With HSEsol, we obtain for MnTe [#194] (remark: not the ground state) a computed Eg of 0.00 eV. As measured, it has a band gap of 1.3 eV (roughly, an indirect gap, at liquid-helium temperature, on a bulk sample). Calculations on c-ZrO2 with HSE06@PBE yield a computed Eg of 5.42 eV. In the lab, it shows a band gap of 5.8 eV (cubic fluorite, indirect). Calculations on Cd2Zn2Se3S [Fmm2] with GGA-PBE yield a computed Eg of 0.80 eV. With GGA-PBEsol, we obtain for Be3La2As2P2 [Amm2] a computed Eg of 0.00 eV. With r2SCAN+rVV10, we obtain for InGaAs2 [#156] a computed Eg of 0.22 eV. Experiment gives Ga0.5In0.5As (alloy, F-43m) a band gap of 0.75 eV. With revTPSS, we obtain for MnVInB2 [#12] a computed Eg of 0.00 eV. Calculations on the (11-20) facet of CdZnS2 [#160] (4.0 Å thin film) with GLLB-SC yield a computed Eg of 4.22 eV. Calculations on the (10-10) surface of Ca2PbF6 [P-3m1] (10.4 Å film) with PBE0@PBE yield a computed Eg of 6.82 eV. Calculations on MnCuCdAl [#99] with GGA-PBEsol yield a computed Eg of 0.00 eV. With HSE06@PBE, we obtain for the (100) facet of Ge3Si [#12] (6.5-Å-thick slab passivated with hydrogen) a computed Eg of 1.76 eV. With SCAN, we obtain for Sc3InN4 [#65] a computed Eg of 1.17 eV. With HSE, we obtain for Al8N2As4SbP [#42] a computed Eg of 1.13 eV. With GGA-PBE, we obtain for the (11-20) facet of CoFe [#187] (4.8 Å thin film) a computed Eg of 0.00 eV. Measurements on bulk CoFe (phase not stated) find a band gap of 0 eV (metallic, no gap). With HSE, we obtain for the (0001) surface of Ti3Al [P63/mmc] (4.6 Å film) a computed Eg of 0.00 eV. In the lab, bulk Ti3Al (P63/mmc) shows a band gap of 0 eV (metallic, no gap). With DFT-LDA, we obtain for the (010) surface of Pb2Si [Imm2] (20.8 Å film) a computed Eg of 0.00 eV. With PBE0, we obtain for GeSiO4 [#65] a computed Eg of 6.01 eV.